SnO2 (space group P3221) by PBE -> formation energy -1.33 eV per atom [measured: SnO2 (cassiterite, P42/mnm): formation enthalpy = -580.8 kJ/mol (298 K)]
HfSi2C3 (space group Cmc21, #36) by r²SCAN -> calculated smallest direct gap 0.546 eV
BaSrZrSnO6 (space group P42/mmc) by SCAN (remark: doubtful: it includes the strain energy of another functional's geometry) -> formation energy -3.09 eV per atom
NbTaK2O6 (space group Fm-3m, #225) by PBE -> lattice constant a 8.054 Å, density 5.696 g/cm³, mean distance to the nearest neighbour 2.180 Å, mean distance from K to its 12 nearest neighbours 2.848 Å
Mo (space group Im-3m), (110) surface, 13.2 Å film by LDA -> mean distance to the nearest neighbour 2.645 Å, distance between the film's outermost nuclei 10.85 Å, shortest distance between two atoms 2.618 Å
LaLuY2O6 (space group Cm) by MACE-MPA-0+D3(BJ) (machine-learned potential) -> formation energy -3.73 eV per atom
SnZrS4 (space group P2/m, #10) by HSE06 -> calculated band gap 0.47 eV
β-Si3N4, B on the Si site, 1 in 12 by PBEsol -> lattice constant a 7.568 Å, lattice constant c 2.884 Å, mean distance from the doped site to its 4 nearest neighbours 1.606 Å, change in volume per atom -2.508 %
Cr2Nb2CN (space group P4mm, #99), (110) slab, 6.4 Å film by PBEsol (remark: doubtful) -> mean distance to the nearest neighbour 2.009 Å, distance between the film's outermost nuclei 4.672 Å, shortest distance between two atoms 1.930 Å
BiSb3Se3Te3 (space group Cm, #8), (010) slab, 6.3 Å film by PBE -> mean distance to the nearest neighbour 2.721 Å, distance between the film's outermost nuclei 4.402 Å, shortest distance between two atoms 2.463 Å
Pb2Si3C5 (space group C2, #5) by LDA (remark: doubtful: it includes the strain energy of another functional's geometry) -> formation energy 0.50 eV per atom
HgGeSe2 (space group Pmn21) by HSE06 (remark: doubtful: the k-points may have missed a band edge, or a crossing of bands) -> calculated band gap 1.01 eV
SnGeSi (space group P3m1), (11-20) surface, 8.3 Å film, hydrogen-capped by r²SCAN+rVV10 -> electron affinity 3.36 eV
cubic SnBaO3 (space group Pm-3m, #221), neutral Sn vacancy defect, 40-atom cell by PBE+D3 (remark: doubtful: the moment doesn't fit the electron count, so bands are partly filled on this k-mesh) -> net spin moment of the cell 3.334 μB, largest spin moment on one atom 0.275 μB
ZrTeSe, sheet by PW91 (remark: doubtful: it includes the strain energy of another functional's geometry) -> energy of mixing from ZrTe2 and ZrSe2 as such sheets 8.523 meV/atom
NbTaAsP (space group Imm2, #44) by PBEsol -> density of states within about 0.2 eV of the Fermi level 0.164 states/eV per atom, mean Fermi velocity 3.516 10⁵ m/s, shear modulus (Hill average) 110.6 GPa, Young's modulus (Hill average) 279.5 GPa
Fe (space group Fm-3m), (001) surface, 18.7 Å film by PBE (remark: doubtful) -> work function 4.96 eV [measured: Fe (Im-3m): work function = 4.67 eV ((001) face)]
RbZn4As3 (space group P4/mmm), Ga substituting for Zn, 12.5% Ga by r²SCAN -> lattice constant c 10.08 Å, mean distance from the doped site to its 4 nearest neighbours 2.565 Å, change in volume per atom 2.013 %
rock-salt TiN (space group Fm-3m), (001) surface, 10.6 Å film by LDA (VWN) -> density of states within about 0.2 eV of the Fermi level 0.439 states/eV per atom
In3P2As (space group P-3m1, #164), Se on the P site, 1 in 8 by rSCAN (remark: doubtful: it includes the strain energy of another functional's geometry) -> substitution energy -1.28 eV
Al6Pt3Ir (space group P3m1, #156) by PBE -> density of states within about 0.4 eV of the Fermi level 0.257 states/eV per atom
Ga2TeSe (space group P-3m1, #164), 2D form, 2 layers by PET-OMAD-S+D3(BJ) (machine-learned potential) -> cleavage energy 0.56 J/m²
Ti2TaSe6 (space group C2/m, #12), 2D form, 2 layers by r²SCAN+rVV10 -> cleavage energy 0.37 J/m²
FeBC (space group P63mc), (10-10) surface, 4.7 Å film by LDA -> work function 5.10 eV
NbSc (space group P-6m2, #187), (11-20) slab, 7.7 Å film by PBEsol+SOC -> calculated band gap 0.00 eV
ThRu2B2 (space group Fddd), Fe substituting for Ru, 12.5% Fe by r²SCAN -> lattice constant a 6.452 Å, lattice constant b 8.982 Å, lattice constant c 10.07 Å, mean distance from the doped site to its 4 nearest neighbours 2.014 Å, change in volume per atom -1.850 %
MoW (space group Cmmm, #65) by r²SCAN -> density of states within about 0.2 eV of the Fermi level 0.492 states/eV per atom
Al6PAs4Sb (space group P3m1, #156), S on the As site (site 3 of 4), 1 in 16 by PET-MAD-S 1.6 (machine-learned potential) -> substitution energy -0.51 eV
Mg6S2Se3Te (space group P3m1, #156), Cl on the Se site (site 1 of 3), 1 in 12 by r²SCAN0 (remark: doubtful) -> net spin moment of the cell 0.000 μB, largest spin moment on one atom 0.000 μB
AlGa2As3 (space group Imm2, #44) by PET-OMat-S (machine-learned potential) -> volume 23.7 Å³ per atom
Ag2Mg (space group Cmcm, #63), (001) slab, 11.9 Å film by PBEsol (remark: doubtful: the k-mesh, or the interpolation on it, may be too coarse) -> work function 4.31 eV
rock-salt InP (space group Fm-3m, #225), (110) slab, 5.8 Å film by rSCAN -> calculated band gap 0.00 eV [measured: bulk InP (zincblende, F-43m): band gap = 1.34 eV (300 K, direct)]